Simulation summary

compound; symmetry; case; experiment; method; volume [Å³ per atom]
Cd2HgZnTe4; Pmm2; -; -; N12; 33.1
ZrAuCu4; F-43m; +1.6% biaxial strain in the (111) plane; -; HSE; 14.3
Al3P2Sb; P-4m2, #115; -; -; vdW-DF-cx; 23.7
In3CdBa; I-4m2, #119; -2% uniaxial strain along [100]; -; r²SCAN; 29.1
ordered CsGaSe0.5Te1.5; C2, #5; -; -; PBE0+SOC; 38.6
AlCo2Ta; Fm-3m, #225; -1.5% uniaxial strain along [110]; -; mBEEF; 12.7
Ir2HfSc2; P-3m1, #164; +1.5% uniaxial strain along [11-20]; -; r²SCAN; 19.8
Ag2Ba; P6/mmm, #191; -; Ag2Ba (Imma): volume = 28.16 Å³/atom (diffraction); HSE; 30.9